{"formula": "YSbBr6", "sg": "P312", "xc": "HSE06+D3", "calculated energy gap [eV]": 3.63}
{"formula": "KAuBr2", "sg": "I-42m", "xc": "HSE06", "calculated energy gap [eV]": 2.97}
{"formula": "LiSr2CuSb2", "sg": "P-6m2", "xc": "HSE06", "calculated energy gap [eV]": 0.90}
{"formula": "Rb3ReN3", "sg": "C2/m", "xc": "HSE06", "calculated energy gap [eV]": 2.32}
{"formula": "AgHgNO3", "sg": "Imm2", "xc": "HSE06+D3", "calculated energy gap [eV]": 2.36}
{"formula": "YSeCl", "sg": "Pnma", "xc": "HSE06", "calculated energy gap [eV]": 3.89}
{"formula": "AgI", "sg": "R3m", "xc": "HSE06", "calculated energy gap [eV]": 1.97, "measured": "AgI (wurtzite, P63mc): band gap 2.8 eV (300 K)"}
{"formula": "CsCu3Se2", "sg": "P-3m1", "xc": "HSE06", "calculated energy gap [eV]": 2.84}
{"formula": "Zr7Ga", "sg": "C2/c", "xc": "r²SCAN", "calculated energy gap [eV]": 0.00}
{"formula": "CsLaSe2", "sg": "R-3m", "xc": "HSE06", "calculated energy gap [eV]": 2.90}
{"formula": "RbAuO", "sg": "I4/mmm", "xc": "HSE06", "calculated energy gap [eV]": 2.73}
{"formula": "BPS4", "sg": "I222", "xc": "HSE06", "calculated energy gap [eV]": 3.12, "measured": "BPS4 (alloy, Ibam): band gap 3.3 eV (UV-vis-NIR spectroscopy)"}
{"formula": "FeOCl-type ZrNI", "xc": "r2SCAN+rVV10", "calculated energy gap [eV]": 1.65}
{"formula": "K2LiAlH3F3", "sg": "R3m", "xc": "HSE06", "calculated energy gap [eV]": 5.96}
{"formula": "NaReP2", "sg": "P63/mmc", "xc": "HSE06 with spin-orbit coupling", "calculated energy gap [eV]": 1.25}
{"formula": "NiCuZn", "sg": "P4mm", "xc": "r²SCAN", "calculated energy gap [eV]": 0.00}
{"formula": "SmSF", "sg": "P4/nmm", "xc": "HSE06", "remark": "4f levels left out", "calculated energy gap [eV]": 2.06, "measured": "band gap 2.53 eV (optical absorption edge)"}
{"formula": "MgB2C2", "sg": "Pbcn", "xc": "HSE06", "calculated energy gap [eV]": 1.71}
{"formula": "AcBiO2Se", "sg": "Amm2", "xc": "HSE06", "calculated energy gap [eV]": 2.10}
{"formula": "K2NiS2", "sg": "Immm", "xc": "r2SCAN+rVV10", "calculated energy gap [eV]": 0.96}
{"formula": "CsLuS2", "sg": "R-3m", "xc": "HSE06", "calculated energy gap [eV]": 2.96}
{"formula": "Li2HgSiTe4", "sg": "I-4", "xc": "r2SCAN+rVV10", "calculated energy gap [eV]": 1.95}
{"formula": "chalcopyrite AgGaSe2", "xc": "HSE06", "calculated energy gap [eV]": 1.44, "measured": "band gap 1.8 eV"}
{"formula": "MoTeO5", "sg": "P21", "xc": "HSE06", "calculated energy gap [eV]": 3.28}